DFT results

We ran MACE-MPA-0 (machine-learned potential) on MgHgZnSe<sub>3</sub> in P3m1, no. 156 and found that its formation enthalpy is -0.71 eV atom⁻¹. We ran HISS on Rb<sub>2</sub>OsO<sub>2</sub>F<sub>4</sub> in C2/m, no. 12 (shear strain of +2.25% between the [010] and [100] directions) and found that its theoretical electronic band gap is 4.19 eV. When Mg2EuAs2 in P-3m1 (-1.5% (0001) biaxial strain) is calculated with CHGNet 0.3.0 (machine-learned potential), the volume per atom is 24.4 Å³/atom. We ran PBEsol on SbAlPAs in P-4m2, no. 115 and found that its formation enthalpy is 0.07 eV atom⁻¹. We ran PET-OMat-S (machine-learned potential) on Mg4IrPtIn2 in P-6m2 (remark: without LO-TO splitting) and found that its highest-frequency Γ mode without LO–TO splitting is 293 1/cm. We ran HSE06 on Li<sub>2</sub>ZnAsS<sub>4</sub> in I-42m, no. 121 and found that its volume per atom is 20.6 Å³/atom. We ran r²SCAN on Tl<sub>2</sub>SnCd<sub>2</sub>Te<sub>4</sub> in C2/m, no. 12 (remark: without LO-TO splitting) and found that its highest-frequency Γ mode without LO–TO splitting is 150 1/cm. We ran PET-OMat-S+D3(BJ) (machine-learned potential) on ceria (CeO<sub>2</sub>) (under biaxial strain of +1.5% in the (111) plane) (remark: without LO-TO splitting) and found that its highest-frequency Γ mode without LO–TO splitting is 420 1/cm. In the lab, unstrained CeO2 (fluorite, Fm-3m) shows a highest zone-centre phonon of 465 cm⁻¹. When CuInSn in R-3m, no. 166 is calculated with r2SCAN+D3(BJ)-ATM (remark: doubtful), the ΔE relative to F-43m is 2.26 meV per atom. When Ca<sub>5</sub>SeS<sub>3</sub>Te in Cm, no. 8 is calculated with r²SCAN (remark: doubtful), the average electron effective mass is 0.41 m_e. When Cd<sub>3</sub>Zn<sub>3</sub>Se<sub>5</sub>Te in P3m1, no. 156 is calculated with HSE06, the theoretical electronic band gap is 1.37 eV. When TiCu<sub>4</sub>ZnAl<sub>2</sub> in P4/mmm, no. 123 is calculated with SG4, the density of states N(E) averaged over approximately E<sub>F</sub> ± 0.2 eV is 0.401 states/eV per atom. We ran HSE06 on open-framework Si (Si24) in Cmcm (+1% biaxial strain in the (010) plane, other dimensions held) (remark: without LO-TO splitting) and found that its highest-frequency Γ mode without LO–TO splitting is 531 1/cm. As measured, unstrained Si (diamond cubic, Fd-3m) has a highest zone-centre phonon of 520 cm⁻¹ (single crystal, micro-Raman). When ScAlN<sub>2</sub> in I4<sub>1</sub>/amd, no. 141 (under biaxial strain of -1.5% in the (110) plane) is calculated with PBEsol (remark: without LO-TO splitting), the highest-frequency Γ mode without LO–TO splitting is 676 1/cm. When RbMoSeO6 in P312 (on the lattice of RbMoTeO6) is calculated with HSE06 (remark: doubtful: a missing or small moment may come from starting with too little spin, or none), the theoretical electronic band gap is 0.00 eV. We ran r²SCAN on Zr<sub>2</sub>V<sub>3</sub>Ir in R-3m, no. 166 and found that its density of states N(E) averaged over approximately E<sub>F</sub> ± 0.2 eV is 0.535 states/eV per atom. When NaZnBi in P63mc is calculated with PET-OMat-S (machine-learned potential), the lowest optical phonon frequency at Γ (imaginary shown as negative) is 51.85 1/cm. We ran r²SCAN on BeCdSn<sub>2</sub>SbAs<sub>3</sub> in Cm, no. 8 (under biaxial strain of -3.6% in the (001) plane) and found that its distance from antimony to the furthest atom in its first coordination sphere is 2.425 Å and its ε<sub>zz</sub> (z normal to the (001) plane) is 3.682 %. When HfTi<sub>2</sub>Fe<sub>3</sub>Al<sub>6</sub> in Imm2, no. 44 (using the HfTi<sub>2</sub>Ru<sub>3</sub>Al<sub>6</sub> cell parameters) is calculated with r²SCAN (remark: without LO-TO splitting), the highest-frequency Γ mode without LO–TO splitting is 386 1/cm. We ran PBEsol on copper (under uniaxial strain of +1% in the [110] direction) and found that its electron-phonon coupling parameter is 0.121 and its average distance an electron travels between collisions at 300 K is 40.59 nm. As measured, unstrained Cu (Fm-3m) has an electron–phonon coupling constant of 0.08 (femtosecond pump-probe reflectivity). When ScAuZnAl in F-43m, no. 216 is calculated with PET-OMAD-S (machine-learned potential), the lowest optical phonon frequency at Γ (imaginary shown as negative) is 101.8 1/cm. When KLaTi<sub>2</sub>O<sub>6</sub> in Imm2, no. 44 is calculated with BEEF-vdW (remark: without LO-TO splitting), the highest-frequency Γ mode without LO–TO splitting is 773 1/cm. We ran MACE-MPA-0 (machine-learned potential) on AgInGeSe4 in I-4 (+0.5% uniaxial strain along [001]) and found that its volume per atom is 27.7 Å³/atom. When YSc<sub>3</sub>Pd<sub>4</sub> in P4/mmm, no. 123 is calculated with r²SCAN, the volume per atom is 18.8 Å³/atom. We ran PET-OMat-S (machine-learned potential) on Ca<sub>4</sub>Zn<sub>2</sub>Ni<sub>3</sub>Ru in Cm, no. 8 and found that its bulk modulus K is 63 GPa. When Ge<sub>6</sub>S<sub>2</sub>SeTe<sub>3</sub> in C2/m, no. 12 is calculated with PET-MAD-S 1.6 (machine-learned potential), the formation enthalpy is -0.05 eV atom⁻¹. When LuTaN<sub>2</sub>O in Pmc2<sub>1</sub>, no. 26 is calculated with PBEsol, the volume per atom is 12.2 Å³/atom. When Li2MgCd in Fm-3m is calculated with r²SCAN, the volume per atom is 18.5 Å³/atom. We ran PBEsol on MgPtPdSn in Pmmm, no. 47 and found that its bulk modulus K is 139 GPa. When Ca<sub>2</sub>PdPtGa<sub>4</sub>Sn<sub>2</sub> in Amm2, no. 38 is calculated with WC, the density of states N(E) averaged over approximately E<sub>F</sub> ± 0.4 eV is 0.344 states/eV per atom and the excess enthalpy over a mechanical mixture of I4mm CaPdGa<sub>2</sub>Sn and I4mm CaPtGa<sub>2</sub>Sn is 0.125 meV per atom. When In3Ga2P4As in Imm2 (-0.5% biaxial strain in the (001) plane) is calculated with HSE06, the theoretical min. direct gap is 1.360 eV, the E<sub>strain</sub> is 0.416 meV per atom and the average in-plane stress (tensile positive) is -0.559 GPa. When Sr<sub>5</sub>MgSe<sub>6</sub> in C2/m, no. 12 is calculated with PBEsol, the direction-averaged optical dielectric constant is 5.666 and the n<sub>avg</sub> (long-wavelength limit, mean over directions) is 2.380.